Computed values

PBE run on intermetallic Mo12Pt2AgAl [P2/m, no. 10], -3% biaxial strain in the (010) plane finished: V/N = 15.1 Å^3/atom
LDA run on manganese gallium boride Mn2GaB2 [Cmmm, no. 65] (remark: doubtful: it includes the strain energy of another functional's geometry) finished: ΔHf = -0.35 eV atom⁻¹
PBEsol run on Fe3Co3Si2 [R3m], -4.5% biaxial strain in the (0001) plane finished: highest spin magnetic moment among all atomic sites = 2.598 μB, energy relative to the unstrained structure = 76.50 meV atom⁻¹, mean biaxial stress (tension positive) = -25.88 GPa
LDA run on hafnium zirconium carbide HfZrC2 [P4/mmm, no. 123], -1.5% uniaxial strain along [100] finished: lattice parameter c = 4.622 Å, mass per unit volume = 10.02 g cm⁻³, average nearest-neighbor distance = 2.295 Å, distance from hafnium to the closest atom in its first coordination shell = 2.295 Å, distance from Hf to its farthest first-shell neighbor = 2.311 Å, average transverse strain = 0.330 %
PBE+D4 run on cesium gold silver chloride CsAuAgCl3 [Ama2, no. 40] (remark: doubtful) finished: directional harmonic mean hole mass ⟨1/mh*⟩⁻¹ = 3.049 m_e
PBE run on rutile stannic oxide, -1.5% uniaxial strain along [001] finished: V/N = 12.5 Å^3/atom [observed: unstrained SnO2 (P42/mnm): volume 11.91 Å³/atom (diffraction)]
LAK run on yttrium palladium antimonide YPd2Sb2 [P4/nmm, no. 129] finished: near-Fermi-level density of states (DOS, window half-width ≈ 0.2 eV) = 0.455 states/eV per atom
LAK run on GaInPSb [Pmm2, no. 25] (remark: doubtful: it includes the strain energy of another functional's geometry) finished: ΔHf = -0.32 eV atom⁻¹
PBEsol run on L10 TiGa [P4/mmm], +1.2% uniaxial strain along [001] (remark: without LO-TO splitting) finished: highest-frequency Γ mode without LO–TO splitting = 267 cm⁻¹
PBE run on intermetallic PtAl [P-6m2, no. 187] finished: near-Fermi-level density of states (DOS, window half-width ≈ 0.2 eV) = 0.268 states/eV per atom, average electron speed at the Fermi level = 9.176 10⁵ m/s
HSE06@PBE run on Al4TeSe2S [P3m1, no. 156], +0.8% uniaxial strain along [1-100] finished: calculated energy band gap = 1.16 eV
HSE06 run on spinel copper cobalt sulfide, at 1.5 GPa finished: calculated energy band gap = 0.00 eV [observed: CuCo2S4 (Fd-3m) at ambient pressure: band gap 0 eV (a metal, no gap)]
PBE run on cesium silver oxide CsAgO [I4/mmm, no. 139] finished: V/N = 28.5 Å^3/atom [observed: volume 26.96 Å³/atom (diffraction)]
PBE+D3 run on Zn2SeTe [P3m1, no. 156], -1.5% biaxial strain in the (11-20) plane, other dimensions held finished: lowest Γ-point phonon frequency excluding acoustic modes (imaginary reported as negative) = 43.86 cm⁻¹
PBE run on ZrHf3O8 [P-4m2] finished: mass per unit volume = 7.319 g cm⁻³, average nearest-neighbor distance = 2.070 Å, unit-cell edge length a = 4.010 Å, lattice parameter c = 10.65 Å, ⟨dNN⟩ (Hf site, 6-fold coordination) = 2.092 Å
PET-OMat-S (machine-learned potential) run on 2H-zinc(II) sulfide, +2% biaxial strain in the (0001) plane finished: energy relative to the unstrained structure = 7.253 meV atom⁻¹, mean biaxial stress (tension positive) = 2.706 GPa